Computed values

According to PBEsol, CdGeN2 (P3m1) (at 3 GPa) has a volume of 13.4 Å³/atom. At the SCAN level, CoNiPtSi₆ (I4mm, No. 107) shows a volume of 13.6 Å³/atom. When RbI (Fm-3m) is measured, the volume is 49.47 Å³/atom (diffraction). At the revPBE level, B1 rubidium iodide shows a volume of 57.3 Å³/atom. At the SevenNet-l3i5 (machine-learned potential) level, Al₂LaO₆Y (P4/mmm, No. 123) (-1.6% [001] uniaxial strain) shows a volume of 10.6 Å³/atom. According to CHGNet 0.3.0 (machine-learned potential), SSnTe (F4̄3m, No. 216) has a volume of 32.1 Å³/atom. At the CHGNet 0.3.0 (machine-learned potential) level, Mo₂Rh₃ (P3̄m1, No. 164) (at p = 20 GPa) shows a volume of 14.0 Å³/atom. According to MACE-MPA-0 (machine-learned potential), MnGe3S2Se2 (Imm2) (-1.5% biaxial strain in the (001) plane) has a volume of 20.3 Å³/atom. At the PBE+U level, CuCrF4 (I41md) shows a volume of 12.5 Å³/atom. At the PBE level, HfGe2NbO8 (C222) (-2.4% uniaxial strain along [010]) shows a volume of 12.7 Å³/atom. According to PBEsol, AlBi₂CuP₂ (C2, No. 5) has a volume of 21.9 Å³/atom. According to rigid-ion Morse (force field), ordered Ba₀.₅Sr₀.₅ZrO₃ (Pmm2, No. 25) (-1.5% [001] uniaxial strain) (remark: doubtful) has a volume of 14.4 Å³/atom. At the PBEsol level, O₄RuTi (P4̄2₁m, No. 113) (-0.5% equibiaxial strain in (100)) shows a volume of 10.3 Å³/atom. At the PBEsol level, InGaAlSb3 (Cm) (started as Cm (form 1)) shows a volume of 30.7 Å³/atom. In experiments on YVO3 (Pnma), the volume is 11.14 Å³/atom (diffraction). According to CHGNet 0.3.0 (machine-learned potential), YVO3 (Imma) has a volume of 11.9 Å³/atom. Measurements on unstrained AlC2Ta3 (P63/mmc) find a volume of 13.18 Å³/atom (293 K, diffraction). According to r2SCAN, AlC₂Ta₃ (P6₃/mmc, No. 194) (-1.2% equibiaxial strain in (101̄0)) has a volume of 13.0 Å³/atom. At the r2SCAN level, CdSc₂Te₄ (I4̄, No. 82) (-1.5% [001] uniaxial strain) shows a volume of 37.3 Å³/atom. Experimentally, Na2O (Fm-3m) has a volume of 14.25 Å³/atom (diffraction). At the PBEsol level, sodium oxide (Pn3̄m, No. 224) shows a volume of 20.9 Å³/atom. At the PET-OMat-S+D3(BJ) (machine-learned potential) level, GaN₇Sc₅Y (Cm, No. 8) shows a volume of 11.5 Å³/atom. According to rev-vdW-DF2, InPO3 (R3m) has a volume of 11.9 Å³/atom. According to PET-OMat-S (machine-learned potential), ordered Ta₀.₅Nb₀.₅Co₂ (P6̄m2, No. 187) (-1% equibiaxial strain in (0001)) has a volume of 12.5 Å³/atom. According to LDA, NaSbTe₂ (R3̄m, No. 166) (+3.6% [0001] uniaxial strain) has a volume of 30.3 Å³/atom. As measured, AuGeLi2 (F-43m) at ambient pressure has a volume of 14.68 Å³/atom (diffraction). According to PBE, AuGeLi₂ (F4̄3m, No. 216) (at p = 3 GPa) has a volume of 14.7 Å³/atom. According to PBE, Ge₂Ni₇Zn₆ (Fd3̄m, No. 227) has a volume of 12.7 Å³/atom. According to MACE-MPA-0+D3(BJ) (machine-learned potential), ordered Si₀.₇₅Ge₀.₂₅O₂ (C2/m, No. 12) has a volume of 8.3 Å³/atom. According to r2SCAN, N₇Ti₄V₃ (C2/m, No. 12) (+1% [100] uniaxial strain) has a volume of 9.2 Å³/atom. Measurements on Co (Fm-3m) find a volume of 11.13 Å³/atom (diffraction). At the PBEsol level, fcc cobalt shows a volume of 10.5 Å³/atom. At the LDA level, ordered In₀.₇₅Al₀.₂₅P (I4̄3m, No. 217) shows a volume of 18.9 Å³/atom. According to PBE+U, CoF₇FeTl₂ (Imma, No. 74) has a volume of 16.2 Å³/atom. At the MACE-MPA-0 (machine-learned potential) level, C₂CrHf (P4/mmm, No. 123) (remark: not the ground state) shows a volume of 10.6 Å³/atom. Measurements on SnO (P4/nmm) find a volume of 18.13 Å³/atom (296 K, diffraction). According to LDA, alpha-tin monoxide (P4/nmm, No. 129) has a volume of 16.4 Å³/atom. According to MACE-MPA-0 (machine-learned potential), WMoN2 (P3m1) has a volume of 11.8 Å³/atom. Measurements on Si3N4 (P63/m) at ambient pressure find a volume of 10.40 Å³/atom (295 K, diffraction). According to PET-MAD-S 1.6 (machine-learned potential), spinel silicon nitride (at p = 3 GPa) has a volume of 8.2 Å³/atom.